Crystal & Symmetry & System & lab value & Theory & Remark & Result \\
\hline
B2 MgAg & Pm-3m & +3% biaxial strain in the (001) plane, other dimensions held & - & DFT-PBEsol & - & density of states within about 0.2 eV of the Fermi level 0.292 states/eV per atom; mean Fermi velocity 12.42 10⁵ m/s \\
O6Pb2SnTi & I4/m & - & - & MACE-MPA-0 (machine-learned potential) & - & formation energy -1.99 eV per atom \\
CuTe2Y & P3m1 & - & - & DFT-PBE & - & calculated smallest direct gap 1.270 eV \\
ordered K0.5Na0.5TaO3 & P4/mmm & - & - & PBE0@PBE & - & calculated band gap 4.62 eV \\
GeORu2 & P-6m2 & - & - & DFT-PBEsol & - & density 9.899 g/cm³; mean distance to the nearest neighbour 2.347 Å; lattice constant a 2.854 Å; lattice constant c 13.83 Å; mean distance from the Ge site to its 6 nearest neighbours 2.493 Å \\
CuMgS2 & P-6m2 & - & - & PBE+D3 & doubtful: it includes the strain energy of another functional's geometry & formation energy -0.61 eV per atom \\
FePS3 & C2/m & - & ordered moment 4.52 μB (monoclinic layered, single crystal, for Fe, 2 K, single-crystal neutron diffraction) & rVV10 & - & largest spin moment on one atom 3.296 μB \\
FeNiPdPt & P4/mmm & -2.4% biaxial strain parallel to (001) & - & DFT-PBEsol & - & strain normal to the (001) plane 3.019 % \\